First-principles data

1. GaSc5N6 in P-6m2, +1.5% uniaxial strain along [0001]: r²SCAN volume 13 Å³/atom
2. LaRu<sub>3</sub>Si<sub>2</sub> in P6/mmm: GGA-PBE volume 17 Å³/atom; vs measured: LaRu3Si2 (P63/m): volume = 16.55 Å³/atom (diffraction)
3. Ba<sub>3</sub>Ge<sub>2</sub> in P4<sub>3</sub>2<sub>1</sub>2, using the Ba<sub>3</sub>Sn<sub>2</sub> cell parameters: PBE+D3(BJ) calculated smallest direct gap 0.261 eV
4. Mn<sub>3</sub>Ni<sub>2</sub>Si in Fd-3m, biaxially strained by +1.5% in the (001) plane, cell otherwise fixed: GGA-PBEsol density of states within about 0.4 eV of the Fermi level 0.711 states/eV per atom, spin polarisation near the Fermi level -23.98 %, largest spin moment on one atom 3.308 μB, energy relative to the unstrained cell 5.821 meV/atom, mean in-plane stress, positive in tension 5.247 GPa
5. ZnHgSSe in Pmm2, -1.5% isotropic strain within the (001) plane: HSE calculated smallest direct gap 1.050 eV
6. Al<sub>4</sub>PN<sub>3</sub> in P-43m: DFT-LDA formation energy -1.1 eV/atom
7. CuAu-type CuInSe<sub>2</sub>: r²SCAN volume 25 Å³/atom; vs measured: CuInSe2 (I-42d): volume = 24.30 Å³/atom (293 K, diffraction)
8. Hg<sub>2</sub>SeTe in P3m1: r²SCAN formation energy -0.2 eV/atom